At the MACE-MPA-0 (machine-learned potential) level, NbTa3K4O12 in #229 shows a bulk modulus B of 171 GPa. At the AFQMC level, CsCl-type MgO (16 GPa) shows an average volume per atom of 8.3 A^3/atom. In experiments on MgO (Fm-3m) at ambient pressure, the volume is 9.34 Å³/atom (296 K, diffraction). According to DFT-PBEsol, InNi2U in #225 ((001) plane strained biaxially by +3.6%, remaining dimensions unchanged) has a lowest zone-centre optic mode frequency (negative when imaginary) of -69.13 cm⁻¹. According to vdW-DF-C09, CaRb2Se2O8 in #166 ((0001) biaxial strain, ε = -2.25%) has a m_e* of 0.49 mₑ. According to r²SCAN+D3(BJ), C4H10Cl2N10Zn in #15 ((001) biaxial strain, ε = +2.4%) has an E_strain of 0.890 meV per atom and a mean in-plane stress (negative in compression) of 0.520 GPa. According to DFT (r2SCAN), Al3Zn3Zr2 in #47 ((100) biaxial strain, ε = -1.5%) has a density of states within about 0.2 eV of the Fermi energy of 0.279 states/eV per atom, an E_strain of 5.916 meV per atom and a mean in-plane stress (negative in compression) of -3.776 GPa. According to hybrid DFT (HSE06), PtAg7 in #12 has a computed bandgap of 0.00 eV. At the CHGNet 0.3.0 (machine-learned potential) level, NiSi in #123 shows an average volume per atom of 11.1 A^3/atom. Measurements on NiSi (Pnma) find a volume of 12.15 Å³/atom (diffraction).